First-principles data

orthorhombic CaBr$_2$ (Pnnm), on the lattice of CaCl2
functional: GW (G₀W₀@PBE)
calculated band gap: 6.8 eV

AlB2-type YB2 (P6/mmm)
functional: LDA (VWN)
calculated band gap: 0.0 eV
lab value: band gap 0 eV (metallic, no gap)

rock-salt BaSe
functional: HSE06@PBE
calculated band gap: 2.7 eV
lab value: band gap 3.42 eV (NaCl type, single crystal, 2 K, indirect, X conduction band to Γ valence band)

2H-SiC (P6$_3$mc), +1.5% biaxial strain in the (10-10) plane
functional: HSE06@PBE
calculated band gap: 3.1 eV
lab value: unstrained SiC (2H, P63mc): band gap 3.3 eV (indirect)

trigonal ZrSiC$_2$ (P3m1), -3% biaxial strain in the (0001) plane
functional: TASK
calculated band gap: 0.8 eV

tetragonal YGa$_2$N$_3$ (I$\bar{4}$m2)
functional: HSE06@PBE
calculated band gap: 2.2 eV

BNO4 (I-4)
functional: PBEsol
calculated band gap: 6.4 eV

rock-salt KCl (Fm-3m)
functional: GW (G₀W₀@LDA)
calculated band gap: 8.2 eV
lab value: band gap 8.4 eV (rocksalt)

half-Heusler AlLiSi, at 5 GPa
functional: HSE06
calculated band gap: 0.6 eV

tetragonal Al$_2$SbAs (P$\bar{4}$m2)
functional: HSE06@PBE
calculated band gap: 1.3 eV

hexagonal Be (P6$_3$/mmc), +1.5% biaxial strain in the (10-10) plane, other dimensions held
functional: PBEsol
calculated band gap: 0.0 eV
lab value: unstrained Be (P63/mmc): band gap 0 eV (a metal, no gap)

rock-salt MgSe, +3% uniaxial strain along [110], other dimensions held
functional: HSE06@PBE
calculated band gap: 2.4 eV
lab value: unstrained MgSe (zinc blende, F-43m): band gap 4.05 eV (300 K)

wurtzite BP (P63mc), -1.2% biaxial strain in the (11-20) plane
functional: HSE06
calculated band gap: 1.6 eV
lab value: unstrained BP (F-43m): band gap 2.1 eV

B1 CsF
functional: HSE06
calculated band gap: 7.4 eV
lab value: band gap 9.8 eV (NaCl structure)

trigonal Cd$_2$CaAs$_2$ (P$\bar{3}$m1), on the lattice of CaCd2P2
functional: PW91
calculated band gap: 0.5 eV

rock-salt HfC (Fm$\bar{3}$m), +4.5% shear strain between [001] and [110]
functional: r2SCAN
calculated band gap: 0.0 eV

cuprite Cu$_2$O, -0.5% biaxial strain in the (001) plane
functional: RPBE
calculated band gap: 0.6 eV
lab value: unstrained Cu2O (cuprite, Pn-3m): band gap 2.17 eV

trigonal Sn$_2$CuAu (P$\bar{3}$m1)
functional: LDA
calculated band gap: 0.0 eV

tetragonal La$_2$O$_2$Te (I4/mmm), +1.5% biaxial strain in the (001) plane
functional: HSE06@PBE
calculated band gap: 3.0 eV

tetragonal Bi$_2$O$_2$Se (I4/mmm), +2.25% biaxial strain in the (001) plane, other dimensions held
functional: r2SCAN
calculated band gap: 0.6 eV

zinc-blende CdS (F$\bar{4}$3m), at 8 GPa
functional: GW (G₀W₀@PBE)
calculated band gap: 2.2 eV
lab value: CdS (zincblende, F-43m) at ambient pressure: band gap 2.4 eV (300 K, direct)

rock-salt AgCl (Fm$\bar{3}$m), at 4 GPa
functional: HSE06@PBE
calculated band gap: 2.4 eV
lab value: AgCl (Fm-3m) at ambient pressure: band gap 3.25 eV

cubic Ga$_2$CuCo (Fm$\bar{3}$m)
functional: PBE
calculated band gap: 0.0 eV

NbGa3 (I4/mmm), +1.5% biaxial strain in the (001) plane, other dimensions held
functional: PBE
calculated band gap: 0.0 eV

cubic PbY$_3$C (Pm$\bar{3}$m)
functional: PBEsol
calculated band gap: 0.0 eV

hexagonal NbC (P$\bar{6}$m2), on the lattice of WC
functional: PBE
calculated band gap: 0.0 eV
lab value: unstrained NbC (Fm-3m): band gap 0 eV (a metal, no gap)

trigonal AlYN$_2$ (P3m1), +2% biaxial strain in the (0001) plane, other dimensions held
functional: GW (G₀W₀@PBEsol)
calculated band gap: 2.6 eV

zinc-blende ZnS (F$\bar{4}$3m), at 12 GPa
functional: AM05
calculated band gap: 2.7 eV
lab value: ZnS (sphalerite, F-43m) at ambient pressure: band gap 3.6 eV

trigonal Zn$_2$SrP$_2$ (P$\bar{3}$m1)
functional: LDA
calculated band gap: 0.7 eV
lab value: band gap 1.7 eV (powder, diffuse reflectance)

orthorhombic SnSiO$_4$ (Cmmm)
functional: PBE0@PBE
calculated band gap: 4.8 eV

hexagonal diamond Si
functional: HSE06
calculated band gap: 1.0 eV
lab value: band gap 1.2 eV (4-layer polytype, optical transmission)

B2AlN3 (I-4m2)
functional: HSE06@PBE
calculated band gap: 4.6 eV